Simulation summary

zinc-blende ZnS by DFT (r2SCAN) → volume per atom 19.6 Å^3/atom; vs observed: volume 19.09 Å³/atom (diffraction)
Ti2.5V2.5Te4 (I4/m, no. 87), statistically disordered mixed crystal by DFT (r2SCAN) → volume per atom 22.6 Å^3/atom
calcio-olivine (C2S) by DFT (r2SCAN) → volume per atom 13.7 Å^3/atom; vs observed: volume 13.81 Å³/atom (diffraction)
Ti1−xHfx (x = 0.5) (P63/mmc, no. 194), statistically disordered mixed crystal by DFT (r2SCAN) → volume per atom 19.9 Å^3/atom
Ti8N5 (P-4m2, no. 115) by DFT (r2SCAN) → volume per atom 11.5 Å^3/atom
MgSO4 (Cmcm) by DFT (r2SCAN) → volume per atom 11.0 Å^3/atom; vs observed: volume 11.03 Å³/atom (300 K, diffraction)
Ca2RhSi (R3m) by r2SCAN+rVV10 → volume per atom 27.4 Å^3/atom
ScVxAs1−xO4 (x = 0.5) (I41/amd, no. 141), statistically disordered mixed crystal by DFT (r2SCAN) → volume per atom 11.6 Å^3/atom
Bi2Se2S (R-3m, no. 166) by r2SCAN+rVV10 → volume per atom 28.1 Å^3/atom
B0.923In0.077P (F-43m), random alloy by DFT (r2SCAN) → volume per atom 12.5 Å^3/atom
Bi2Ge0.5Mn0.5Te4 (R-3m, no. 166), statistically disordered mixed crystal by r2SCAN+rVV10 → volume per atom 32.1 Å^3/atom
CuAl0.5Sc0.5O2 (P63/mmc), random alloy by DFT (r2SCAN) → volume per atom 11.3 Å^3/atom